Calculated properties

crystal & symmetry & functional & computed bandgap [eV] & experiment \\
\hline
monoclinic zirconyl sulphate (ZrO(SO4)) & C2/c, monoclinic & HSE06 & 5.17 & - \\
monoclinic Sb2Se2S & P21/m, monoclinic & HSE06 & 1.25 & Sb2Se2S (alloy, Pnma): band gap = 1.25 eV (nanostructure, optical absorption) \\